When NiPt2W (space group Pmmm, orthorhombic) is calculated with PET-OMat-S (machine-learned potential) (remark: without LO-TO splitting), the highest optical phonon frequency at Γ is 207 cm-1.
When In3AlSb2As2 (space group R3m) (-1.2% biaxial strain in the (0001) plane) is calculated with r²SCAN (remark: without LO-TO splitting), the highest optical phonon frequency at Γ is 349 cm-1.
When SnNi3N (space group Pm-3m, cubic) (+3% (111) biaxial strain, out-of-plane dimension fixed) is calculated with optB88-vdW (remark: without LO-TO splitting), the highest optical phonon frequency at Γ is 405 cm-1.
We ran rVV10 on Mg2H2O3 (space group P-3m1, trigonal) (-3% [11-20] uniaxial strain) (remark: without LO-TO splitting) and found that its highest optical phonon frequency at Γ is 3744 cm-1.
When Ti4NO (space group P2/m, monoclinic) (constrained to the Ti4CO lattice) is calculated with HSE06 (remark: without LO-TO splitting), the highest optical phonon frequency at Γ is 563 cm-1.
When In4GaAs3Sb2 (space group R3m, rhombohedral) is calculated with r²SCAN (remark: without LO-TO splitting), the highest optical phonon frequency at Γ is 246 cm-1.
When SrBi2O4 (space group C2/m) (+0.75% biaxial strain in the (100) plane) is calculated with PET-OMAD-S+D3(BJ) (machine-learned potential) (remark: without LO-TO splitting), the highest optical phonon frequency at Γ is 651 cm-1.
We ran AM05 on rutile SnO2 (space group P42/mnm, tetragonal) (+1.6% [110] uniaxial strain) (remark: without LO-TO splitting) and found that its highest optical phonon frequency at Γ is 716 cm-1. In the lab, unstrained SnO2 (rutile (cassiterite), P42/mnm) shows a highest zone-centre phonon of 773 cm⁻¹ (Raman).
We ran PET-OMat-S (machine-learned potential) on ZnCuCa4 (space group P4/mmm, tetragonal) (remark: without LO-TO splitting) and found that its highest optical phonon frequency at Γ is 175 cm-1.
When SnTi2PbO6 (space group Amm2, orthorhombic) is calculated with r²SCAN (remark: without LO-TO splitting), the highest optical phonon frequency at Γ is 830 cm-1.
When GaTaTiC (space group P-3m1, trigonal) (-1.5% (0001) biaxial strain) is calculated with PBEsol (remark: without LO-TO splitting), the highest optical phonon frequency at Γ is 714 cm-1.
When GaIn2Cd3P3Se3 (space group Cm, monoclinic) (+0.8% (010) biaxial strain) is calculated with PET-OMat-S (machine-learned potential) (remark: without LO-TO splitting), the highest optical phonon frequency at Γ is 320 cm-1.